| compound | space group | system | functional | result | expt. |
|---|---|---|---|---|---|
| Pd2InTi | #123 | - | DFT-PBEsol | minimum optical phonon frequency ω_min at the Γ point (imaginary modes negative) 95.83 cm^-1 | - |
| Ga3Al3P4As2 | #25 | - | AM05 | directionally averaged hole effective mass (harmonic mean) 0.247 m_e | - |
| Ca2PdPt3 | R-3m | - | DFT-PBEsol | mass density 11.67 g/cc; average nearest-neighbor distance ⟨dNN⟩ 2.840 Å; unit-cell edge length a 5.373 Å; c 13.18 Å; average distance from the Pd site to its 6 nearest neighbors 2.689 Å | - |
| CdZnSSe | #160 | -4.5% strain along [0001], no Poisson relaxation | DFT-HSE06 | calculated bandgap energy 1.86 eV | Cd0.5Zn0.5S0.5Se0.5 (wurtzite, P63mc): band gap 2.45 eV (film, 300 K, optical transmission) |